Computed values

CdMgTe2 (space group P3m1) by PBE (remark: doubtful) => static dielectric constant κ 10
tetragonal sodium bismuth sulfide (space group I4_1/amd, No. 141), ε = +2.4% along [100], all other strain components zero by LDA => elastic strain energy 5.547 meV per atom, uniaxial stress (+ tensile, − compressive) 3.321 GPa
2H-zinc sulphide by HSE06@PBE => calculated E_g^dir 3.466 eV [experiment: band gap 3.91 eV (2H, 2 K, gap at Gamma)]
RuNiAl2 (space group P4/mmm), +2% biaxial strain in the (110) plane by RPBE => density of states within about 0.2 eV of the Fermi energy 0.373 states/eV per atom, average Fermi velocity 5.008 10⁵ m/s, elastic strain energy 11.06 meV per atom, mean in-plane stress σ_∥ (positive = tensile) 6.530 GPa
hexagonal close-packed palladium, (10-10) biaxial strain, ε = -1% by GFN1-xTB (tight binding) => volume per atom 16 Å³/atom [experiment: unstrained Pd (Fm-3m): volume 14.71 Å³/atom (diffraction)]
tetragonal CuCo2Ni (space group P4/mmm, No. 123) by EAM (force field) => volume per atom 11 Å³/atom
trigonal Pb4Ta2O9 (space group P-3m1, No. 164) by PBE => volume per atom 16 Å³/atom
orthorhombic ordered Mg0.375Cd0.25Zn0.375S (space group Cmm2, No. 35), constrained to the Mg3Cd2Zn3Se8 lattice by PBEsol => hole conductivity effective mass (directional harmonic mean) 0.453 m0
monoclinic W2MoGeSi5 (space group Cm, No. 8), (001) biaxial strain, ε = +1.5% by PBE => volume per atom 14 Å³/atom
GaGe2SbS5, sheet, constrained to the ScGe2SbS5 lattice by PBEsol => calculated E_g^dir 0.666 eV
WZrS3Se (space group P3m1) by rev-vdW-DF2 => calculated band-gap energy 0.0 eV
WRuIr2 (space group Pmm2), +2% uniaxial strain along [001], other dimensions held by PBEsol => mean nearest-neighbor separation 2.692 Å, minimum first-shell coordination distance d_min of Ir 2.677 Å, distance from Ir to its farthest first-shell neighbor 2.858 Å